We ran DFT-PBE on Al3In2N5 in R-3m and found that its mass density is 6.165 g/cm3, its average nearest-neighbor distance is 2.131 Å, its unit-cell parameter a is 3.058 Å, its cell parameter along the c axis is 37.99 Å and its mean bond length between the Al site and its 6 nearest neighbours is 2.096 Å.

When Hf3ZrS8 in Pmm2 is calculated with DFT-PBE, the mass density is 5.950 g/cm3, the average nearest-neighbor distance is 2.531 Å, the unit-cell parameter a is 4.388 Å, the lattice parameter b is 8.761 Å, the cell parameter along the c axis is 6.411 Å and the mean bond length between the S site and its 2 nearest neighbours is 2.535 Å.

When fcc Nb is calculated with DFT-PBEsol, the mass density is 8.534 g/cm3, the average nearest-neighbor distance is 2.946 Å, the unit-cell parameter a is 4.166 Å and the mean bond length between the Nb site and its 12 nearest neighbours is 2.946 Å. As measured, Nb (bcc, Im-3m) has a density of 8.578 g/cm³ (single crystal).

When Mg2HgZnS4 in P4mm is calculated with DFT-PBEsol, the mass density is 5.112 g/cm3, the average nearest-neighbor distance is 2.544 Å, the unit-cell parameter a is 3.674 Å, the cell parameter along the c axis is 10.65 Å and the mean first-shell distance ⟨R⟩ for the S site is 2.592 Å.

When Au3Ag3Sb2 in Pmm2 is calculated with DFT-PBEsol, the mass density is 12.52 g/cm3, the average nearest-neighbor distance is 2.865 Å, the unit-cell parameter a is 3.137 Å, the lattice parameter b is 9.274 Å, the cell parameter along the c axis is 5.279 Å and the mean bond length between the Sb site and its 12 nearest neighbours is 3.063 Å.

We ran DFT-PBEsol on MnCoNi<sub>6</sub> in No. 123 and found that its mass density is 9.086 g/cm3, its average nearest-neighbor distance is 2.448 Å, its unit-cell parameter a is 3.486 Å, its cell parameter along the c axis is 7.007 Å and its mean bond length between the Co site and its 12 nearest neighbours is 2.450 Å.

We ran DFT-PBE on CsCuF<sub>2</sub> in No. 166 and found that its mass density is 5.354 g/cm3, its average nearest-neighbor distance is 2.526 Å, its unit-cell parameter a is 3.780 Å, its cell parameter along the c axis is 17.63 Å and its mean bond length between the Cu site and its 6 nearest neighbours is 2.387 Å.

When CuInTe2 in I-42d is calculated with DFT-PBEsol, the mass density is 6.087 g/cm3, the average nearest-neighbor distance is 2.619 Å, the unit-cell parameter a is 6.180 Å, the cell parameter along the c axis is 12.39 Å and the mean bond length between the In site and its 4 nearest neighbours is 2.816 Å. In the lab, it shows a density of 6.1 g/cm³ (chalcopyrite) and a = 6.179, c = 12.36 Å.